First-principles data

Compound; Symmetry; System; Method; Remark; Result; measured
hexagonal TaSi2; -; (0001) surface plane, 6.6 Å thick film; PBEsol; -; WF 4.28 eV; TaSi2 (P6222): work function = 4.71 eV (298 K)
Mg3ZnS2Se2; Fmm2; -; PET-OMat-S+D3(BJ) (machine-learned potential); -; mean atomic volume 23.2 Å3/atom; -
Au3Cu3Sn2; Amm2; -; LDA (VWN); -; mean density of states in a window of roughly ±0.4 eV centred on EF 0.280 states/eV per atom; -
WMoB4; R3m; S substituting for B (site 2 of 4), 1 in 16; SevenNet-l3i5 (machine-learned potential); -; energy of substitution 1.87 eV; -
ordered Cs0.6K0.4Cl; P4/mmm; (110) surface plane, 8.6 Å thick film; PET-OMat-S (machine-learned potential); -; surface formation energy 0.13 J m⁻²; -
B33 ZrNi; -; Mn_{Ni} center, x_Mn = 25%; PBE; -; mean density of states in a window of roughly ±0.4 eV centred on EF 0.989 states/eV per atom; -
tetragonal SnO; -; -; r2SCAN+D3(BJ); -; mean atomic volume 17.2 Å3/atom; volume = 18.13 Å³/atom (296 K, diffraction)
Sr2F3Cl; R3m; (11-20) surface plane, 6.3 Å thick film; PBE; -; electron affinity 1.40 eV; -
CoF2; P42/mnm; (100) surface plane, 9.2 Å thick film; PBEsol; -; surface formation energy 0.67 J m⁻²; -
NbAs2; C2/m; (100) surface plane, 4.1 Å thick film; PBE; doubtful: it includes the strain energy of another functional's geometry; surface formation energy 0.98 J m⁻²; -
MgZnSn2O6; R3; Sn_{Zn}⁰ center, 40 atoms/cell; PBE; -; maximum host-atom displacement 0.214 Å; -
high quartz (SiO2); -; -; PBE+D3(BJ); -; mean atomic volume 13.8 Å3/atom; volume = 13.23 Å³/atom (diffraction)
alpha-quartz GeO2; P3121; -; r2SCAN; doubtful: it includes the strain energy of another functional's geometry; E_f -1.74 eV atom⁻¹; formation enthalpy = -131.7 kcal/mol (quartz type)
CoGa2; P4/mmm; -; r2SCAN; doubtful: it includes the strain energy of another functional's geometry; E_f -0.16 eV atom⁻¹; -
ordered Hf0.5Zr0.5N; P4/mmm; (110) surface plane, 6.8 Å thick film; PBEsol; -; WF 2.26 eV; -
YSc3InN5; I4mm; (110) surface plane, 6.9 Å thick film; LDA; -; VBM depth below vacuum 3.85 eV; -